DFT results

Ruddlesden–Popper Sr3Ti2O7 in I4/mmm, -4.5% biaxial strain in the (110) plane
functional: PBEsol
mean electron mass: 0.55 m_e

In<sub>2</sub>Sc<sub>2</sub>BN<sub>5</sub> in No. 160, under an applied pressure of 20 GPa
functional: PBEsol
mean electron mass: 0.51 m_e

AlBiO3 in C2/m, +2% biaxial strain in the (001) plane
functional: LDA
mean electron mass: 0.77 m_e

C<sub>7</sub>H<sub>5</sub>As in No. 7
functional: rVV10
mean electron mass: 1.81 m_e

selenium monosulfide in No. 1, +2% (001) biaxial strain
functional: rev-vdW-DF2
remark: doubtful: it relaxed to a cell whose proportions differ from the given one's by over 8%
mean electron mass: 0.30 m_e

IrSF in P3m1
functional: r²SCAN+D3(BJ)
remark: doubtful
mean electron mass: 1.25 m_e

C2H2N2Se in Pnma
functional: r²SCAN+D3(BJ)
mean electron mass: 1.63 m_e

SrSbS<sub>4</sub> in No. 2
functional: LDA
mean electron mass: 0.45 m_e

ordered Zr<sub>0.5</sub>Ti<sub>0.5</sub>PdSi in No. 115
functional: rSCAN
remark: doubtful
mean electron mass: 0.87 m_e

C<sub>6</sub>H<sub>18</sub>N<sub>8</sub>O<sub>6</sub>S<sub>2</sub> in No. 2, -1.2% (001) biaxial strain
functional: r²SCAN+D3(BJ)
remark: doubtful: the cell isn't fully relaxed
mean electron mass: 2.14 m_e

2H-barium nickelate in No. 194
functional: PBEsol
mean electron mass: 1.29 m_e

NiCaCl<sub>6</sub> in No. 148
functional: r²SCAN+rVV10
mean electron mass: 3.08 m_e

Ti3S5Te in P31m, on the lattice of Hf3S5Te
functional: SG4
remark: doubtful: the gap is so narrow that the bands may be inverted
mean electron mass: 1.34 m_e

C26H18Se2 in P-1
functional: rVV10
remark: doubtful: the cell isn't fully relaxed
mean electron mass: 8.24 m_e

trifluorophosphine in No. 173, under an applied pressure of 4 GPa
functional: r²SCAN+D3(BJ)
mean electron mass: 1.60 m_e

Li3CrH6 in C2/m
functional: MS1
remark: doubtful
mean electron mass: 1.23 m_e

LiCsTeBr<sub>4</sub>Cl<sub>2</sub> in No. 5, under an applied pressure of 2 GPa
functional: TASK
mean electron mass: 1.53 m_e

ordered Sb<sub>2</sub>S<sub>0.5</sub>Se<sub>1.5</sub>Te in No. 160, -1% (0001) biaxial strain
functional: rev-vdW-DF2
remark: doubtful: the gap is so narrow that the bands may be inverted
mean electron mass: 0.44 m_e

C<sub>18</sub>H<sub>8</sub>S<sub>4</sub> in No. 14
functional: SCC-DFTB+LJ (tight binding)
mean electron mass: 5.89 m_e

Au2AsPO8 in P-4
functional: r2SCAN
mean electron mass: 6.44 m_e

C6H18Cr2N12 in R-3, at 1 GPa
functional: r²SCAN+rVV10
mean electron mass: 3.32 m_e

Zn2GeSiN4 in I-42m
functional: r2SCAN
mean electron mass: 0.26 m_e

V<sub>2</sub>MgS<sub>4</sub> in No. 58, fixed MgNb<sub>2</sub>S<sub>4</sub> cell
functional: SOGGA
remark: doubtful: the gap is so narrow that the bands may be inverted
mean electron mass: 0.82 m_e

Zn<sub>2</sub>ScSbO<sub>6</sub> in No. 146
functional: HSE06
mean electron mass: 0.34 m_e

aluminum tetraoxycarbide in No. 36, uniaxially strained by +1.5% along [001]
functional: LDA
mean electron mass: 0.40 m_e

bismuth oxide fluoride in No. 166, +4.5% shear, axes [1-100] and [0001]
functional: r²SCAN+D4
mean electron mass: 0.53 m_e

fcc argon in No. 225, under an applied pressure of 6 GPa
functional: HSE06+D3
mean electron mass: 0.47 m_e
observed: Ar (solid, Fm-3m) at ambient pressure: electron mass 0.45 m_e (from Wannier series of methyl iodide impurity, impurity absorption spectra)

CsHTe in No. 11
functional: PBEsol+D4
mean electron mass: 0.64 m_e

HfBi<sub>2</sub>BaO<sub>6</sub> in No. 146, +0.75% shear, axes [0001] and [1-100]
functional: r2SCAN
remark: doubtful
mean electron mass: 0.87 m_e

ordered PbS<sub>0.5</sub>Se<sub>0.5</sub>, two-dimensional structure, -1.6% equibiaxial in-plane strain
functional: PBEsol
remark: doubtful
mean electron mass: 0.12 m_e

wurtzite zinc telluride, uniaxial ε_[11-20] = +2%, ε<sub>⊥</sub> = 0
functional: r2SCAN
mean electron mass: 0.11 m_e
observed: unstrained ZnTe (F-43m): electron mass 0.13 m_e

Li2CdTe2 in P21/m, at 1.5 GPa
functional: PBEsol
mean electron mass: 0.35 m_e